formula & space group & method & isotropic shear modulus [GPa] & isotropic Young's modulus [GPa] & isotropic Poisson's ratio & elastic constant C11 [GPa] & elastic constant C12 [GPa] & elastic constant C13 [GPa] & lab value \\
\hline
B27 FeB & - & HSE06+D3 & 150 & 349 & 0.166 & 312 & 51.9 & 103 & Young's modulus 343 GPa (298 K), Poisson's ratio 0.15 \\
Ti2AlC MAX phase & P6_3/mmc & rVV10 & 113 & 267 & 0.177 & 298 & 61.6 & 62.0 & shear modulus 119 GPa (polycrystal, 298 K, resonant ultrasound spectroscopy), Young's modulus 278 GPa (MAX phase, hexagonal), Poisson's ratio 0.19 (polycrystal, ultrasonic speeds of sound) \\